{"formula": "Sn2SSe3", "sg": "P-1", "case": "sheet, 1 layer", "xc": "optB88-vdW", "calculated bandgap energy [eV]": 1.0}
{"formula": "monoclinic Al₃InGa₄P₆Sb₂", "sg": "#6", "xc": "DFT-HSE06", "calculated bandgap energy [eV]": 0.6}
{"formula": "Fr4Mg2SeS3", "sg": "Cm", "xc": "LC-ωPBE", "calculated bandgap energy [eV]": 7.8}
{"formula": "(110) alpha-lithium magnesium nitride surface", "sg": "#216", "case": "8.8 Å thin film", "xc": "sX-LDA", "calculated bandgap energy [eV]": 1.8, "lab value": "bulk LiMgN (alloy, Fm-3m): band gap = 3.3 eV"}
{"formula": "Nb4Sn3", "sg": "I4/mmm", "case": "(101) surface, 7.0 Å film", "xc": "DFT-PBEsol", "calculated bandgap energy [eV]": 0.0}
{"formula": "CuHg3Co4S8", "sg": "R-3m", "xc": "DFT-HSE06", "calculated bandgap energy [eV]": 0.0}
{"formula": "Cs2SeS2", "sg": "Cmc21", "xc": "HSEsol", "calculated bandgap energy [eV]": 2.1}
{"formula": "orthorhombic In₂Ga₃AsSb₄", "sg": "#44", "xc": "DFT-HSE06", "calculated bandgap energy [eV]": 0.3}
{"formula": "(010) orthorhombic MgCd₂S₃ surface", "sg": "#36", "case": "7.1 Å thin film", "xc": "HSE12s", "calculated bandgap energy [eV]": 3.2}
{"formula": "monoclinic strontium orthogermanate", "sg": "#11", "xc": "AM05", "calculated bandgap energy [eV]": 3.7}
{"formula": "(100) tetragonal Cs₂SnCl₄Br₂ surface", "sg": "#139", "case": "15.0 Å thin film", "xc": "DFT-HSE06", "calculated bandgap energy [eV]": 3.6}
{"formula": "trigonal K₂CuCoH₆", "sg": "#164", "xc": "DFT-HSE06", "calculated bandgap energy [eV]": 2.7}
{"formula": "orthorhombic MnFe₃Co₂Ni₄", "sg": "#25", "xc": "DFT-r2SCAN", "calculated bandgap energy [eV]": 0.0}
{"formula": "(100) tetragonal NbRhPtCu surface", "sg": "#119", "case": "3.9 Å thin film", "xc": "DFT-HSE06", "calculated bandgap energy [eV]": 0.0}
{"formula": "(10-10) hexagonal Zr₃PtCu₂Al₃ surface", "sg": "#189", "case": "22.7 Å thin film", "xc": "DFT-HSE06", "calculated bandgap energy [eV]": 0.0}
{"formula": "(11-20) rhombohedral Ga₃AlN₂P₂ surface", "sg": "#160", "case": "5.3 Å thin film", "xc": "DFT-HSE06", "calculated bandgap energy [eV]": 1.6}
{"formula": "Hf₃Ti₂In", "case": "(010) film, thickness ≈ 13 Å, indexed as {110} in the underlying tetragonal cell", "xc": "DFT-HSE06", "calculated bandgap energy [eV]": 0.0}
{"formula": "(010) monoclinic ZrTi₅C₆ surface", "sg": "#12", "case": "4.6 Å thin film", "xc": "DFT-HSE06", "calculated bandgap energy [eV]": 0.0}
{"formula": "tetragonal NaAgGa₂Se₄", "sg": "#82", "xc": "evGW0@r2SCAN", "calculated bandgap energy [eV]": 2.3}
{"formula": "(100) monoclinic lead metastannate surface", "sg": "#12", "case": "12.5 Å thin film", "xc": "DFT (LDA)", "calculated bandgap energy [eV]": 2.1, "lab value": "bulk PbSnO3 (Fd-3m): band gap = 2.8 eV (powder, UV-vis diffuse reflectance)"}
{"formula": "orthorhombic HfTi₂SiO₈", "sg": "#35", "xc": "DFT-HSE06", "calculated bandgap energy [eV]": 3.4}
{"formula": "(110) tetragonal TiTa₂NbC₄ surface", "sg": "#99", "case": "11.0 Å thin film", "xc": "DFT-HSE06", "calculated bandgap energy [eV]": 0.0}
{"formula": "(110) tetragonal Ta₅Rh₄Pt surface", "sg": "#123", "case": "8.0 Å thin film", "xc": "DFT-r2SCAN", "calculated bandgap energy [eV]": 0.0}
{"formula": "Co₂Ni₃As₂", "case": "(010) film, thickness: approx. 11 Å, indexing: ordered cell", "xc": "DFT (LDA)", "calculated bandgap energy [eV]": 0.0}